DFT results

Compound & Space group & System & Method & Remark & Result & observed \\
\hline
Cu3Au-type Ir₃V & - & - & PET-OMAD-S (machine-learned potential) & - & compression modulus 323 GPa & - \\
BaHg intermetallic & Pm3̄m & - & PBEsol & - & cell volume per atom 34.1 A^3/atom & - \\
Hf2Ge & I4/mcm & - & PBEsol & - & average DOS within approximately ±0.2 eV of the Fermi level 0.390 states/eV per atom; G_Hill 100.5 GPa; E_Hill 244.8 GPa; C11 261.7 GPa; C12 89.50 GPa; C13 79.67 GPa & - \\
strontiofluorite (strontium fluoride) & - & -1.6% biaxial strain in the (001) plane & PBE+D3(BJ) & - & calculated VBM–CBM gap 7.00 eV & - \\
NiTiGe half-Heusler & - & - & WC & - & electron band mass 0.90 mₑ & - \\
zirconium ruthenium nitride Zr₂RuN & P6₃/mmc & on the lattice of Zr2RuC & r²SCAN & - & average DOS within approximately ±0.2 eV of the Fermi level 0.371 states/eV per atom & - \\
ZnTe & F-43m & - & PBEsol & - & aggregate compressional wave velocity VP 3.814 km/s; isotropic aggregate VS 2.054 km/s; elastic Debye temperature θD 224.9 K & longitudinal speed of sound 3.8 km/s (298 K), Debye temperature 226 K (sphalerite, 0 K) \\
barium monogermanide & Cmcm & on the lattice of BaSi & PBEsol & doubtful & electron-phonon coupling strength λ 0.249; mean free path le of conduction electrons at room temperature 6.983 nm & - \\
sphalerite (zinc sulphide) & - & - & WC & - & cell volume per atom 19.7 A^3/atom & volume 19.84 Å³/atom (diffraction) \\
brucite MgH2O2 & P-3m1 & at 3 GPa & GW (G0W0 from PBE) & - & calculated VBM–CBM gap 7.88 eV & - \\
B2 AlIr & Pm3̄m & -1.5% biaxial strain in the (001) plane & optB86b-vdW & - & (ρλ)_c 10.36 10⁻¹⁶ Ω m²; E_strain 5.130 meV per atom; average of the two in-plane principal stresses (tension taken as positive) -3.586 GPa & - \\
ruthenium cobalt silicide RuCoSi & F4̄3m & - & LDA & - & average DOS within approximately ±0.2 eV of the Fermi level 1.059 states/eV per atom; average Fermi velocity 1.949 10⁵ m/s; spin polarization ratio near the Fermi energy 1.90 %; largest on-site spin moment 0.737 μB & - \\
potassium tetrafluoropalladate(II) & P4/mmm & - & PBEsol & - & cell volume per atom 18.1 A^3/atom & - \\
titanium vanadium germanide TiVGe₂ & P4/mmm & - & PBEsol & - & ρ 6.342 g/cc; ⟨dNN⟩ 2.516 Å; unit-cell parameter a 3.564 Å; unit-cell parameter c 5.031 Å; ⟨dNN⟩ (Ge site, 6-fold coordination) 2.519 Å & - \\
tetragonal LaC2 & I4/mmm & at 8 GPa & PBE & - & average DOS within approximately ±0.2 eV of the Fermi level 0.315 states/eV per atom; average Fermi velocity 7.607 10⁵ m/s & - \\
L12 Zn₃Nb & - & - & PET-OMAD-S (machine-learned potential) & - & G_Hill 70.91 GPa; E_Hill 180.8 GPa; C11 205.2 GPa; C12 98.12 GPa; C44 85.60 GPa; ν_VRH 0.275 & - \\
AlB2-type yttrium diboride & - & at 4 GPa & PBEsol & - & C13 99.73 GPa; C33 374.1 GPa; C44 182.5 GPa; ν_VRH 0.153; aggregate compressional wave velocity VP 8.855 km/s; isotropic aggregate VS 5.667 km/s & - \\
theta-Al2Cu & I4/mcm & at 6 GPa & PBEsol & - & relative volume variation -4.845 % & - \\
TaSiC₂ & P4̄m2 & - & PBE & without LO-TO splitting & highest phonon wavenumber at q = 0 (without LO–TO splitting) 707 cm⁻¹ & - \\
body-centered cubic molybdenum & - & - & PBE & - & average DOS within approximately ±0.2 eV of the Fermi level 0.621 states/eV per atom; average Fermi velocity 7.863 10⁵ m/s & - \\
cubic perovskite cesium germanium tribromide & - & on the lattice of CsCdBr3 & PBE & - & reciprocal of the direction-averaged inverse hole effective mass 0.081 mₑ & - \\
NaNSe₃ & R3̄c & - & revPBE & doubtful: it relaxed to a cell whose proportions differ from the given one's by over 8% & lowest q = 0 optical phonon frequency ν_opt (minus sign if imaginary) -79.98 cm⁻¹ & - \\
CdCNi₃ & Pm3̄m & on the lattice of MgCNi3 & PBEsol & - & ⟨dNN⟩ 2.042 Å; ⟨dNN⟩ (Cd site, 12-fold coordination) 2.667 Å & - \\
ordered Zr₀.₅Ti₀.₅N & P6̄m2 & on the lattice of ZrMoN2 & MACE-MPA-0 (machine-learned potential) & doubtful: it relaxed to a cell whose proportions differ from the given one's by over 8%; without LO-TO splitting & highest phonon wavenumber at q = 0 (without LO–TO splitting) 578 cm⁻¹ & - \\